| Compound | Symmetry | Functional | Volume [Å³ per atom] | experiment |
|---|---|---|---|---|
| VPd3 | Pm-3m, no. 221 | SevenNet-l3i5 (machine-learned potential) | 14.9 | VPd3 (I4/mmm): volume 14.34 Å³/atom (diffraction) |
| In5P2As3 | I-4m2, no. 119 | r2SCAN-L | 27.5 | - |